First-principles data

According to PW91, ZrPtGe (F-43m) has an elastic stiffness constant C44 of 72.06 GPa, a Poisson's ratio (Voigt–Reuss–Hill average) of 0.321, a longitudinal acoustic velocity (polycrystalline average) of 4.731 km s⁻¹, a speed of sound (shear waves, polycrystal) of 2.429 km s⁻¹ and a Θ_D (elastic) of 298.3 K.

At the PBEsol level, AlCaSiH (P3m1) shows an elastic stiffness constant C44 of 41.49 GPa, a Poisson's ratio (Voigt–Reuss–Hill average) of 0.208, a longitudinal acoustic velocity (polycrystalline average) of 6.827 km s⁻¹, a speed of sound (shear waves, polycrystal) of 4.144 km s⁻¹ and a Θ_D (elastic) of 532.7 K.

At the PET-OMat-S (machine-learned potential) level, SnCu2Ag (P-6m2) shows an elastic stiffness constant C44 of 26.50 GPa and a Poisson's ratio (Voigt–Reuss–Hill average) of 0.420.

At the PBEsol level, cubic SrF2 shows an elastic stiffness constant C44 of 31.81 GPa, a Poisson's ratio (Voigt–Reuss–Hill average) of 0.299, a longitudinal acoustic velocity (polycrystalline average) of 5.257 km s⁻¹, a speed of sound (shear waves, polycrystal) of 2.816 km s⁻¹ and a Θ_D (elastic) of 371.7 K. Experiment gives it a C44 of 31.9 GPa (298 K, ultrasonic pulse superposition), a Poisson's ratio of 0.287 (300 K, Hill average of single-crystal elastic constants), a longitudinal speed of sound of 5.228 km/s (260 K, Hill average of single-crystal elastic constants), a transverse speed of sound of 2.856 km/s (fluorite, 295 K, Hill average of single-crystal constants, ultrasonic pulse) and a Debye temperature of 380 K.